First-principles data

## tetragonal Na2SbBr4 (I4/mmm, No. 139)
r2SCAN+rVV10 results
enthalpy of formation: -1.2 eV per atom

## CuAu-ordered InCuS2 (P-4m2, No. 115)
DFT-r2SCAN results
remark: without LO-TO splitting
ω_max(Γ): 306 cm⁻¹
measured: InCuS2 (I-42d): highest zone-centre phonon 328 cm⁻¹ (infrared spectroscopy)

## tetragonal CrMnN2 (P4/mmm, No. 123)
DFT-r2SCAN results
ρ: 6.19 g/cc
E_hull (compound itself excluded from the hull): 1 meV/atom
cohesion energy: 4.80 eV per atom
density of states at the Fermi energy: 0.17 per eV per atom

## PrCu2Si2 (I4/mmm)
DFT-r2SCAN results
V/N: 17 Å3/atom

## NASICON-type NaTi2As3O12
DFT-HSE06 results
computed Eg (direct): 4.32 eV

## KMg2Zn2P3 (R-3m)
DFT-r2SCAN results
remark: without LO-TO splitting
ω_max(Γ): 367 cm⁻¹

## chalcopyrite GaCuTe2
DFT-HSE06 results
net magnetic moment μ: 0.0 Bohr magnetons per atom

## tetragonal CsICl (I4/mmm, No. 139)
r2SCAN, of the electrons alone, at long wavelengths results
optical birefringence: 0.605
optical refractive index: 1.803

## tetragonal MgTl2F4 (I4/mmm, No. 139)
DFT-r2SCAN results
optical dielectric constant calculated with r2SCAN: 3.32

## orthorhombic BiSr2AgS4 (Cmmm, No. 65)
DFT-r2SCAN results
high-frequency dielectric constant ε∞: 8.11
min. optical phonon freq.: -72 cm⁻¹
highest optical phonon frequency for q → 0 including the nonanalytic term: 280 cm⁻¹

## clinopyroxene MgGeO3 (C2/c)
DFT-r2SCAN results
electron band mass: 0.39 m₀

## tetragonal Cu3LiS2 (P-4m2, No. 115)
DD-RSH-CAM with spin-orbit coupling results
computed bandgap difference (lowest direct − fundamental, DD-RSH-CAM): 0.00 eV